{"formula": "Ga2Ag2S3Te", "sg": "P3m1, trigonal", "case": "at a pressure of 1 GPa", "xc": "HSE06+D3(BJ)", "theoretical bandgap [eV]": 0.00}
{"formula": "ZnMg2O3", "sg": "Immm, orthorhombic", "xc": "HSE06", "theoretical smallest direct gap [eV]": 3.250}
{"formula": "rubidium hexachlorozirconate", "sg": "P-3m1, trigonal", "xc": "r²SCAN-L", "formation energy [eV/atom]": -2.19}
{"formula": "indium monosulfide", "sg": "Pnnm, orthorhombic", "case": "(100) plane strained biaxially by +0.5%", "xc": "HSE06", "theoretical smallest direct gap [eV]": 2.522, "lab value": "unstrained InS (Pnnm): smallest direct gap 2.45 eV (single crystal, 290 K, electroreflectance)"}
{"formula": "ZrSi2C3", "sg": "I-4m2, tetragonal", "xc": "PET-OMAD-S (machine-learned potential)", "remark": "doubtful: the cell is unstable against strain in DFT", "elastic tensor component C44 [GPa]": 13.38, "Poisson's ratio from the Hill-averaged bulk and shear moduli": 0.385}
{"formula": "RbCdSbBr3Cl3", "sg": "P1", "case": "+1.6% uniaxial strain along [100]", "xc": "PBEsol", "theoretical bandgap [eV]": 3.12}
{"formula": "AuMoZr2", "sg": "Fm-3m, cubic", "case": "(001) plane strained biaxially by +2%", "xc": "r²SCAN", "lowest optical phonon frequency at Γ (imaginary shown as negative) [cm^-1]": 116.8}
{"formula": "In3ScZn2O8", "sg": "R-3m, rhombohedral", "xc": "r²SCAN+D3(BJ)-ATM", "remark": "without LO-TO splitting", "highest Γ-point phonon frequency [cm^-1]": 611}